Simulation summary

[SCAN] Cu3Au-type VIr3, at 2 GPa: atomic volume = 13 A^3/atom; vs expt.: VIr3 (Pm-3m) at ambient pressure: volume = 13.83 Å³/atom (diffraction)
[MACE-MPA-0 (machine-learned potential)] rhombohedral KLi3S2 (R-3m, No. 166): elastic stiffness c44 = 6.18 GPa, ν_H = 0.297, longitudinal wave velocity of the polycrystalline aggregate = 4.895 km/s, aggregate shear-wave velocity V_S = 2.629 km/s, Debye temperature from elastic constants = 328.4 K
[GW (G₀W₀@PBEsol)] orthorhombic Nb2MoO8 (Cmm2, No. 35), +1% biaxial strain parallel to (001): calculated VBM–CBM gap = 2.6 eV
[SevenNet-l3i5 (machine-learned potential)] tetragonal RbHg4Bi3 (P4/mmm, No. 123): ΔH_f = -0.1 eV per atom
[r2SCAN meta-GGA] orthorhombic Rh5Al3 (Cmmm, No. 65), -1% biaxial strain parallel to (010): maximum distance from Rh to its first-shell neighbors = 3.155 Å, lattice strain Δd/d_0 of the (010) planes = 0.846 %
[r2SCAN meta-GGA] Co3Ir2Si5 (P4/mmm): ΔH_f = -0.3 eV per atom
[HSE06 hybrid DFT] orthorhombic BaFePdP2 (F222, No. 22), lattice fixed to that of BaFeNiP2: calculated VBM–CBM gap = 0.0 eV
[AM05] orthorhombic Sc2Al3P3S3 (Pmm2, No. 25) (remark: doubtful: it includes the strain energy of another functional's geometry): ΔH_f = -1.0 eV per atom
[HSE06+D3(BJ)] rhombohedral Li2TeBr6 (R-3, No. 148): atomic volume = 26 A^3/atom
[HSE06 hybrid DFT] CaTi2O4-type MgAl2O4, +1.2% biaxial strain parallel to (001): calculated VBM–CBM gap = 6.9 eV
[r2SCAN+D3(BJ)] monoclinic C2H6Hg2O6S2 (C2/c, No. 15), at 3 GPa (remark: doubtful): hole effective mass (harmonic mean over directions) = 1.408 m0
[vdW-DF-C09] tetragonal MgO10 (P4/mmm, No. 123): atomic volume = 11 A^3/atom
[GGA-PBEsol] Ti2FePd9 (P4/mmm): unit-cell parameter a = 3.857 Å, c = 11.56 Å, ρ_calc = 10.71 g cm⁻³, mean distance to the closest neighbouring atom = 2.709 Å, min. Pd–1NN distance = 2.694 Å, maximum distance from Pd to its first-shell neighbors = 2.760 Å
[r2SCAN meta-GGA] monoclinic CoPt3GeSi3 (Pm, No. 6), -1.6% biaxial strain parallel to (010): atomic volume = 14 A^3/atom
[GGA-PBEsol] VZrInAl (P4mm) (remark: without LO-TO splitting): highest phonon wavenumber at q = 0 (without LO–TO splitting) = 341 cm-1
[GAM] rhombohedral SrVF6 (R-3m, No. 166): largest atomic spin magnetic moment = 1.049 μB